GaAl2Sb3 [P3m1, trigonal]; WC; calculated direct band gap 0.483 eV
InGaAlP3 [Pmm2, orthorhombic]; SCAN; calculated direct band gap 1.602 eV
LiIr6P4 [P-6m2, hexagonal], constrained to the LiCo6P4 lattice; WC; DOS within ~0.4 eV of EF 0.283 states/eV per atom
RhCoAl2 [P4/mmm, tetragonal], -1.5% uniaxial strain parallel to [100]; PBE; lowest ω_opt(Γ) (< 0 if imaginary) 166.8 1/cm
graphite (C) [P63/mmc], +1% biaxial strain in the (0001) plane; rVV10 (remark: without LO-TO splitting); top zone-centre optical mode 1466 1/cm; vs expt.: unstrained C (hexagonal graphite, P63/mmc): highest zone-centre phonon = 1588 cm⁻¹ (infrared spectroscopy)
La3GaN4 [Pm-3m, cubic]; MACE-MPA-0 (machine-learned potential); arithmetic mean of the Voigt and Reuss shear moduli 49.00 GPa; Hill-averaged Young's modulus 128.8 GPa; c11 165.7 GPa; c12 90.54 GPa; c44 58.52 GPa
Cu2ZnSnS4 [P4mm, tetragonal]; rev-vdW-DF2; crystallographic density Dx 4.420 g/cm^3; mean distance to the closest neighbouring atom 2.392 Å; lattice constant a 4.658 Å; unit cell dimension c 7.610 Å; d_avg (S site to first-shell neighbours) 2.357 Å; vs expt.: Cu2ZnSnS4 (tetragonal): density = 4.55 g/cm³ (calculated from X-ray cell)
PbCdS2 [P3m1, trigonal], under 3 GPa pressure; r²SCAN; ΔV/V -6.130 %
LiAg3 [I4/mmm, tetragonal], under biaxial strain of +1.5% in the (001) plane; SevenNet-0 (machine-learned potential); E(ε) − E(0) 0.929 meV atom⁻¹; ⟨σ∥⟩ (tension positive) 0.523 GPa
Sr2Y2CP2 [P-6m2, hexagonal], +3% uniaxial strain parallel to [1-100]; PET-MAD-S 1.6 (machine-learned potential); E(ε) − E(0) 5.278 meV atom⁻¹; stress along the uniaxial loading direction (positive for tension) 2.113 GPa
CoAu2InSn [P3m1]; PBE; calculated bandgap energy 0.00 eV
VMoN2 [P4/mmm], at 6 GPa; LDA; volume per atom 9.0 Å^3/atom
Ga8P7As [F-43m, cubic], under biaxial strain of +0.75% in the (111) plane; PBE (remark: doubtful); ⟨σ∥⟩ (tension positive) 1.338 GPa
NaHg3O2 [Pmma, orthorhombic]; PBE+D3 (remark: doubtful: it includes the strain energy of another functional's geometry); formation energy from the elements -0.32 eV per atom
Ba2SnRuO6 [P4/mmm, tetragonal]; WC; net spin moment 0.19 μB/atom
InCo2Sb [P-6m2]; vdW-DF-cx; DOS within ~0.2 eV of EF 0.892 states/eV per atom; mean Fermi velocity ⟨vF⟩ 3.734 10⁵ m/s; DOS spin polarization near EF -39.28 %; largest local spin magnetic moment μ_spin 0.792 Bohr magnetons
HfGe2SiO8 [Cmmm, orthorhombic]; r²SCAN; calculated direct band gap 3.001 eV
PdAuBi8 [C222]; PET-OMat-S (machine-learned potential); volume per atom 29.5 Å^3/atom
Pd2Si [P63/mmc], at 3 GPa; r²SCAN; lattice constant a 4.152 Å; unit cell dimension c 5.595 Å; crystallographic density Dx 9.578 g/cm^3; mean distance to the closest neighbouring atom 2.523 Å; shortest Pd nearest-neighbour distance 2.397 Å; distance from palladium to the furthest atom in its first coordination sphere 2.797 Å; vs expt.: Pd2Si (Fe2P type, P-62m) at ambient pressure: density = 9.589 g/cm³ (X-ray density)
ilmenite-type MnGeO3; PBEsol; electron effective mass 0.31 m_0
La2Sc2InGa2N7 [Imm2, orthorhombic], constrained to the Y2Sc2InGa2N7 lattice; PBEsol (remark: doubtful: the gap is so narrow that the bands may be inverted); electron effective mass 1.14 m_0
CoPSe3 [R-3, rhombohedral]; LDA; DOS within ~0.2 eV of EF 0.359 states/eV per atom
Sr2TiFeO6 [Fm-3m, cubic], +3% strain along the [110] axis, no transverse cell relaxation; r²SCAN (remark: doubtful); net spin moment 0.40 μB/atom
Al5As3Sb2 [Imm2, orthorhombic]; SevenNet-0 (machine-learned potential) (remark: without LO-TO splitting); top zone-centre optical mode 316 1/cm